Simulation summary

[DFT-PBE] SnGeC₁₄ (No. 115), -0.5% equibiaxial strain in (001): lattice constant a = 5.549 Å, lattice constant c = 3.957 Å, density = 4.899 g/cm³, mean distance to the nearest neighbour = 1.669 Å, shortest distance from Sn to its first shell of neighbours = 1.943 Å, longest distance from Sn to its first shell of neighbours = 1.943 Å
[DFT-PBEsol] YInGa₂Al₂P₆ (No. 8), -1.6% equibiaxial strain in (010): lattice constant a = 14.66 Å, lattice constant b = 4.027 Å, lattice constant c = 9.406 Å, density = 3.639 g/cm³, mean distance to the nearest neighbour = 2.376 Å, shortest distance from Al to its first shell of neighbours = 2.317 Å
[DFT-PBE] RuCo₄Si₁₀ (ruthenium cobalt silicide) (No. 166): lattice constant a = 3.784 Å, lattice constant c = 48.15 Å, density = 5.153 g/cm³, mean distance to the nearest neighbour = 2.313 Å, shortest distance from Ru to its first shell of neighbours = 2.450 Å, longest distance from Ru to its first shell of neighbours = 2.553 Å
[DFT-PBE] MnFeCo2Ni4 (Pmm2), -1% uniaxial strain along [100]: lattice constant a = 3.539 Å, lattice constant b = 5.015 Å, lattice constant c = 5.043 Å, density = 8.598 g/cm³, mean distance to the nearest neighbour = 2.490 Å, shortest distance from Co to its first shell of neighbours = 2.476 Å
[DFT-PBEsol] stannite Cu₂CdSiTe₄, +2.4% [110] uniaxial strain: lattice constant a = 6.176 Å, lattice constant c = 11.62 Å, density = 5.831 g/cm³, mean distance to the nearest neighbour = 2.589 Å, shortest distance from Si to its first shell of neighbours = 2.557 Å, longest distance from Si to its first shell of neighbours = 2.565 Å [measured: unstrained Cu2CdSiTe4 (stannite, I-42m): a = 6.11, c = 11.811 Å (300 K); unstrained Cu2CdSiTe4 (tetragonal, I-42m): density = 5.8811 g/cm³ (calculated from X-ray cell)]
[DFT-PBEsol] VNbO4 (Cmmm), +2.4% uniaxial strain along [100]: lattice constant a = 6.726 Å, lattice constant b = 6.673 Å, lattice constant c = 2.922 Å, density = 5.263 g/cm³, mean distance to the nearest neighbour = 1.977 Å, shortest distance from Nb to its first shell of neighbours = 2.002 Å
[DFT-PBEsol] wurtzite magnesium telluride (No. 186), at p = 4 GPa: lattice constant a = 4.423 Å, lattice constant c = 7.182 Å, density = 4.145 g/cm³, mean distance to the nearest neighbour = 2.702 Å, shortest distance from Mg to its first shell of neighbours = 2.702 Å, longest distance from Mg to its first shell of neighbours = 2.708 Å [measured: MgTe (wurtzite, P63mc) at ambient pressure: a = 4.53, c = 7.34 Å, density = 3.85 g/cm³]
[DFT-PBE] cubic double perovskite strontium chromium rhenium oxide (remark: doubtful): lattice constant a = 7.855 Å, density = 6.981 g/cm³, mean distance to the nearest neighbour = 2.126 Å [measured: a = 7.815 Å (powder, X-ray diffraction)]
[DFT-PBE] intermetallic MnFeNi₂ (No. 47): lattice constant a = 2.628 Å, lattice constant b = 3.425 Å, lattice constant c = 5.267 Å, density = 7.994 g/cm³, mean distance to the nearest neighbour = 2.522 Å, shortest distance from Ni to its first shell of neighbours = 2.515 Å
[DFT-PBE] EuPd₂Ge₂ (europium palladium germanide) (No. 129), +1.5% equibiaxial strain in (110): lattice constant a = 4.356 Å, lattice constant c = 10.44 Å, density = 8.559 g/cm³, mean distance to the nearest neighbour = 2.686 Å, shortest distance from Eu to its first shell of neighbours = 3.261 Å, longest distance from Eu to its first shell of neighbours = 3.424 Å
[DFT-PBE] Cr₃PtN (chromium platinum nitride) (No. 221), +2.4% equibiaxial strain in (111): lattice constant a = 3.878 Å, density = 10.41 g/cm³, mean distance to the nearest neighbour = 2.092 Å, shortest distance from N to its first shell of neighbours = 1.939 Å, longest distance from N to its first shell of neighbours = 1.939 Å, strain normal to the (111) plane = -1.755 % [measured: unstrained Cr3PtN (Pm-3m): a = 3.879 Å (experimental column of Table 9.1)]
[DFT-PBEsol] BAlNSb (No. 25), at p = 12 GPa: lattice constant a = 2.738 Å, lattice constant b = 3.680 Å, lattice constant c = 5.168 Å, density = 5.535 g/cm³, mean distance to the nearest neighbour = 1.846 Å, shortest distance from N to its first shell of neighbours = 1.559 Å